First-principles data

We ran DFT-PBEsol on FeCo in Cmmm, no. 65 and found that its formation energy from the elements is 0.01 eV/atom.
We ran PET-OMAD-S (machine-learned potential) on RuTiSr₂O₆ in P4/mmm, no. 123 ((001) in-plane biaxial strain of -0.75%) and found that its strain-induced change in total energy is 1.419 meV per atom and its average in-plane stress (tensile positive) is -2.598 GPa.
We ran HSE06@PBE on AlBiLa₂O₆ in P6̄m2, no. 187 (same cell size and shape as La₂YAlO₆) and found that its calculated minimum direct band gap is 3.715 eV.
When Al₂NP in P3m1, no. 156 is calculated with PBE+D3(BJ), the formation energy from the elements is -0.51 eV/atom.
We ran DFT-r2SCAN on ZrNbW2N4 in Pmm2 and found that its density of states within about 0.2 eV of the Fermi energy is 0.239 states/eV per atom.
We ran DFT-PBEsol on CuCe₂S₄ in I4/mmm, no. 139 and found that its calculated density is 5.578 g/cm^3, its average nearest-neighbor distance is 2.486 angstrom, its unit-cell edge length a is 4.367 angstrom, its unit-cell edge length c is 14.74 angstrom and its mean Ce-site bond distance (CN = 9) is 3.015 angstrom.
When Ta₃ZrC₄ in Pmmm, no. 47 is calculated with PET-OMat-S (machine-learned potential), the isotropic shear modulus μ (Hill approximation) is 184.8 GPa and the Hill-averaged Young's modulus is 456.3 GPa.
We ran DFT (LDA) on Ga₃Te₂S in P3̄m1, no. 164 (P3m1 ordering, 17% unlike pairs) and found that its calculated E_g is 0.00 eV.
When Ge (4-layer polytype, P63/mmc) at ambient pressure is measured, the highest zone-centre phonon is 299 cm⁻¹ (powder, Raman). When hexagonal-diamond germanium in P6₃/mmc, no. 194 (pressure: 1.5 GPa) is calculated with optB88-vdW (remark: without LO-TO splitting), the highest Γ-point phonon frequency is 282 cm^-1.
We ran DFT-PBEsol on Ga₅InN₆ in Cm, no. 8 and found that its minimum distance from N to its nearest neighbors is 1.917 angstrom and its first-shell N bond distance (max.) is 2.130 angstrom.
We ran LAK on MgSiPAs in R3m, no. 160 ((0001) in-plane biaxial strain of -3%) and found that its density of states within about 0.2 eV of the Fermi energy is 0.225 states/eV per atom, its Fermi-surface average of v_F is 2.939 10⁵ m/s, its strain-induced change in total energy is 17.06 meV per atom and its average in-plane stress (tensile positive) is -4.035 GPa.
We ran GFN1-xTB (tight binding) on AlGaIn₂N₄ in P3m1, no. 156 (P3m1 ordering, 10% unlike pairs) and found that its average volume per atom is 14.9 A^3/atom.